We ran DFT-LDA on triclinic SeOF2 (seleninyl fluoride) (#1) (at 2 GPa) (remark: without LO-TO splitting) and found that its top zone-centre optical mode is 841 cm^-1.

We ran r2SCAN meta-GGA on monoclinic Ta2Se3 (#11) (+2.4% biaxial strain in the (100) plane) (remark: without LO-TO splitting) and found that its top zone-centre optical mode is 273 cm^-1.

When tetragonal Al4Rh3Ru (#123) is calculated with r2SCAN meta-GGA (remark: without LO-TO splitting), the top zone-centre optical mode is 416 cm^-1.

We ran MACE-MPA-0 (machine-learned potential) on TaNb2Mn (Immm) (remark: without LO-TO splitting) and found that its top zone-centre optical mode is 262 cm^-1.

We ran r²SCAN+D3(BJ) on rhombohedral SnSTe (#166) (remark: without LO-TO splitting) and found that its top zone-centre optical mode is 299 cm^-1.

We ran DFT (PBEsol) on trigonal AlGa2In3Sb6 (#156) (remark: without LO-TO splitting) and found that its top zone-centre optical mode is 305 cm^-1.

We ran PET-OMAD-S (machine-learned potential) on trigonal Al3GaAsSb3 (#156) (-1.2% uniaxial strain along [0001]) (remark: without LO-TO splitting) and found that its top zone-centre optical mode is 346 cm^-1.

We ran PET-MAD-S 1.6 (machine-learned potential) on orthorhombic AlCa2Si (#38) (remark: without LO-TO splitting) and found that its top zone-centre optical mode is 341 cm^-1.

We ran HSE06 hybrid DFT on hexagonal Au2Nb (#191) (remark: without LO-TO splitting) and found that its top zone-centre optical mode is 170 cm^-1.

When trigonal GaB2Sb3 (#156) is calculated with MACE-MPA-0 (machine-learned potential) (remark: without LO-TO splitting), the top zone-centre optical mode is 477 cm^-1.

We ran PET-OMat-S (machine-learned potential) on L12 Co3Ti (+2.4% biaxial strain in the (110) plane) (remark: without LO-TO splitting) and found that its top zone-centre optical mode is 270 cm^-1.

We ran PET-OMat-S (machine-learned potential) on trigonal Co2NiSi2 (#156) (remark: without LO-TO splitting) and found that its top zone-centre optical mode is 460 cm^-1.

When hexagonal VSe (vanadium monoselenide) (#194) (-2% uniaxial strain along [0001]) is calculated with r2SCAN meta-GGA (remark: not the ground state; without LO-TO splitting), the top zone-centre optical mode is 263 cm^-1.

When trigonal SnPb2STe2 (#156) (+0.8% biaxial strain in the (0001) plane) is calculated with r2SCAN meta-GGA (remark: without LO-TO splitting), the top zone-centre optical mode is 176 cm^-1.

We ran PET-MAD-S 1.6 (machine-learned potential) on tetragonal W4La2SiGe3C2 (#107) (+1.6% uniaxial strain along [110]) (remark: without LO-TO splitting) and found that its top zone-centre optical mode is 737 cm^-1.

When rhombohedral ZnNa3F6 (#146) (on the lattice of Na3HgF6) is calculated with SevenNet-l3i5 (machine-learned potential) (remark: without LO-TO splitting), the top zone-centre optical mode is 343 cm^-1.

We ran r²SCAN+D3(BJ) on Ga7AlSe8 (P3m1) (remark: without LO-TO splitting) and found that its top zone-centre optical mode is 420 cm^-1.

When rhombohedral Zr3N4 (zirconium(IV) nitride) (#166) (+1.6% biaxial strain in the (0001) plane) is calculated with DFT (PBEsol) (remark: without LO-TO splitting), the top zone-centre optical mode is 659 cm^-1.

When tetragonal HgZr2Mg2 (#139) is calculated with HSE06 hybrid DFT (remark: without LO-TO splitting), the top zone-centre optical mode is 252 cm^-1.

We ran DFT (PBEsol) on orthorhombic ZnGaHf (#74) (remark: without LO-TO splitting) and found that its top zone-centre optical mode is 306 cm^-1.

When cubic SnNi4Ag (#216) (on the lattice of AgCu4Sn) is calculated with r2SCAN meta-GGA (remark: without LO-TO splitting), the top zone-centre optical mode is 291 cm^-1.

When tetragonal CuNa4KO2Se (#123) is calculated with DFT (PBEsol) (remark: without LO-TO splitting), the top zone-centre optical mode is 654 cm^-1.

When cubic SnNiNb (#216) is calculated with DFT (PBEsol) (remark: without LO-TO splitting), the top zone-centre optical mode is 224 cm^-1.

When TaGa2Al (I-4m2) is calculated with SevenNet-l3i5 (machine-learned potential) (remark: without LO-TO splitting), the top zone-centre optical mode is 262 cm^-1.

When rhombohedral SnMgTe2 (#166) (at 2 GPa) is calculated with SevenNet-0 (machine-learned potential) (remark: without LO-TO splitting), the top zone-centre optical mode is 242 cm^-1.

We ran PET-OMat-S (machine-learned potential) on rhombohedral Cd4MgSe2Te3 (#160) (remark: without LO-TO splitting) and found that its top zone-centre optical mode is 262 cm^-1.

We ran DFT (PBEsol) on monoclinic In3AlNP3 (#8) (remark: without LO-TO splitting) and found that its top zone-centre optical mode is 651 cm^-1.

We ran DFT (PBEsol) on wurtzite aluminum arsenide (#186) (-2.4% uniaxial strain along [0001]) (remark: without LO-TO splitting) and found that its top zone-centre optical mode is 366 cm^-1. In experiments on unstrained AlAs (zinc blende, F-43m), the highest zone-centre phonon is 363 cm⁻¹ (Raman).

We ran MACE-MPA-0 (machine-learned potential) on tetragonal CaGeN (#129) (+1% uniaxial strain along [001]) (remark: without LO-TO splitting) and found that its top zone-centre optical mode is 729 cm^-1.

We ran PET-MAD-S 1.6 (machine-learned potential) on hexagonal ZnCuNb (#187) (on the lattice of NbIrZn) (remark: without LO-TO splitting) and found that its top zone-centre optical mode is 216 cm^-1.

We ran r2SCAN meta-GGA on Ni2CuSn (I4/mmm) (+2% biaxial strain in the (001) plane, other dimensions held) (remark: without LO-TO splitting) and found that its top zone-centre optical mode is 222 cm^-1.

We ran r2SCAN meta-GGA on trigonal Bi2CeLi3 (#164) (+0.75% biaxial strain in the (10-10) plane) (remark: without LO-TO splitting) and found that its top zone-centre optical mode is 351 cm^-1.